[GFN1-xTB (tight binding)] AlGa5P5As (#8), P = 1 GPa: mean atomic volume = 23.2 Å3/atom
[PBE] RuHfSr2O6 (#124), ε_biax = +2.4% in the (001) plane: mean atomic volume = 13.7 Å3/atom
[EAM (force field)] MoFeAl6 (C2/m), +2.4% biaxial strain in the (100) plane (remark: doubtful: it relaxed to a cell whose proportions differ from the given one's by over 8%): mean atomic volume = 16.5 Å3/atom
[PBE] MoFeCo2P2 (P-62m), +2% uniaxial strain along [0001]: mean atomic volume = 11.7 Å3/atom
[LDA] SnSeTe (P3m1), -1.5% uniaxial strain along [1-100]: mean atomic volume = 26.4 Å3/atom
[PBEsol] AlGa2InSb4 (#8), P = 1.5 GPa: mean atomic volume = 29.2 Å3/atom
[PET-OMAD-S (machine-learned potential)] Al2Ti (#65), ε_biax = -1.2% in the (001) plane: mean atomic volume = 15.3 Å3/atom; vs experiment: unstrained Al2Ti (Cmmm): volume = 16.09 Å³/atom (diffraction)
[PBEsol] AgAsO2 (#5), +1.5% axial strain in the [001] direction: mean atomic volume = 16.3 Å3/atom
[PBEsol] WSnS5 (#107): mean atomic volume = 29.6 Å3/atom
[PBE] Li2H2OTe (#6): mean atomic volume = 13.9 Å3/atom
[PBE] LiKO8I2 (#166), P = 2.5 GPa: mean atomic volume = 15.6 Å3/atom
[GFN1-xTB (tight binding)] SiC (carborundum) (#187), ε_biax = +2.4% in the (0001) plane: mean atomic volume = 16.5 Å3/atom; vs experiment: unstrained SiC (R3m): volume = 10.33 Å³/atom (diffraction)
[PBE+D3(BJ)] Sb2SSeI2 (Pmn21): mean atomic volume = 29.8 Å3/atom
[LDA] AuBe (Pm-3m): mean atomic volume = 12.3 Å3/atom; vs experiment: AuBe (P213): volume = 12.71 Å³/atom (diffraction)
[PBE] TiNiSi2 (P4/mmm), +1.6% uniaxial strain along [001]: mean atomic volume = 13.0 Å3/atom
[r²SCAN] In2AgRbBr8 (#2), P = 2 GPa: mean atomic volume = 29.2 Å3/atom
[r²SCAN] AlFe2V (#225): mean atomic volume = 11.3 Å3/atom
[RPBE] Pt (platinum): mean atomic volume = 15.9 Å3/atom; vs experiment: volume = 15.09 Å³/atom (diffraction)
[PET-MAD-S 1.6 (machine-learned potential)] TaGeC2 (P63mc): mean atomic volume = 13.2 Å3/atom
[revTPSS] C16 RhZr2: mean atomic volume = 19.4 Å3/atom
[SevenNet-0 (machine-learned potential)] Zn2MgO3 (#8), ε_biax = +1.2% in the (100) plane: mean atomic volume = 12.5 Å3/atom
[CHGNet 0.3.0 (machine-learned potential)] half-Heusler BiNiMg, P = 3 GPa: mean atomic volume = 19.7 Å3/atom
[PBEsol] Hg3SeTe2 (I-4m2): mean atomic volume = 32.7 Å3/atom
[MACE-MPA-0 (machine-learned potential)] C15 Fe2Zr, -0.75% axial strain in the [110] direction: mean atomic volume = 14.7 Å3/atom; vs experiment: unstrained Fe2Zr (Fd-3m): volume = 14.83 Å³/atom (diffraction)